Crystal & Symmetry & Method & Remark & E_f [eV atom⁻¹] & experiment \\
\hline
Rh2O3 & R-3c & MACE-MPA-0 (a learned potential that was trained on PBE), at its own relaxed structure and not DFT's & - & -0.60 & Rh2O3 (phase not stated): formation enthalpy -91.5 kcal/mol (298 K) \\
Fe2MnSi & Fm-3m & vdW-DF-cx & - & -0.38 & - \\
vacancy-ordered double perovskite cesium tellurium bromide & - & r2SCAN, corrected for spin-orbit coupling & - & -1.24 & - \\
Heusler Mn2VGa & Fm-3m & r²SCAN & - & -0.31 & - \\
Sn2ZnK2Se6 & P4/ncc & r²SCAN & - & -0.87 & - \\
tin thiohypodiphosphate & Pc & revPBE & it relaxed far from the starting structure & -0.34 & - \\
spinel silicon nitride & - & MS2 & - & -1.02 & formation enthalpy -776 kJ/mol (powder, oxide melt drop solution calorimetry) \\
β-NaFeO2-type zinc germanium nitride & - & BEEF-vdW & - & -0.13 & - \\
δ-TaN & Fm-3m & LDA & - & -1.26 & TaN (phase not stated): formation enthalpy -58.2 kcal/mol (298 K) \\
alpha-vanadium pentoxide & - & RPBE & it relaxed far from the starting structure & -2.20 & formation enthalpy -373 kcal/mol, or -2.31 eV/atom (298 K) \\
tetragonal LaC2 & I4/mmm & optB86b-vdW & - & -0.25 & formation enthalpy -17 kcal/mol (298 K) \\
A15 Ti3Ir & Pm-3n & vdW-DF2 & - & -0.58 & - \\
InYBa2Te5 & Cmc21 & HSE06 & - & -1.53 & - \\
calciotantite (Ta4CaO11) & - & r²SCAN & - & -3.22 & - \\
bismuth oxyiodate & Pca21 & MS2 & - & -0.79 & - \\
cubic rubidium borohydride & F-43m & optB86b-vdW & - & -0.42 & RbBH4 (Fm-3m): formation enthalpy -246 kJ/mol (298 K) \\
ω-tungsten diboride & - & RPBE & - & -0.33 & - \\
EuPO4 & P21/c & r2SCAN0 & - & -3.07 & formation enthalpy -1870 kJ/mol, or -3.231 eV/atom (powder, 298 K, oxide melt solution calorimetry) \\
MoF5 & C2/m & OFR2 & - & -2.46 & formation enthalpy -1387.4 kJ/mol (monoclinic, 298 K) \\
fcc yttrium dihydride & - & r2SCAN+D3 & - & -0.83 & formation enthalpy -221.8 kJ/mol (cubic, 298 K) \\
nickel sulfate & Cmcm & MS2 & - & -1.31 & formation enthalpy -891 kJ/mol, or -1.54 eV/atom \\
chromium tetraphosphide & C2/c & PBEsol & - & -0.38 & - \\
cesium lithium sulfate & Pnma & r²SCAN & - & -2.06 & - \\
RbFeMo2O8 & P-3m1 & r2SCANh & - & -2.10 & - \\